Computed values

When VSi2 (P6222) is measured, the volume is 12.82 Å³/atom (diffraction). Within MS0, C40 VSi2 (P6222) is found to have a volume per atom of 12.6 Å3/atom.

Within PET-OMAD-S (machine-learned potential), orthorhombic Cu$_2$AgRu (Pmm2, no. 25) is found to have a volume per atom of 13.3 Å3/atom.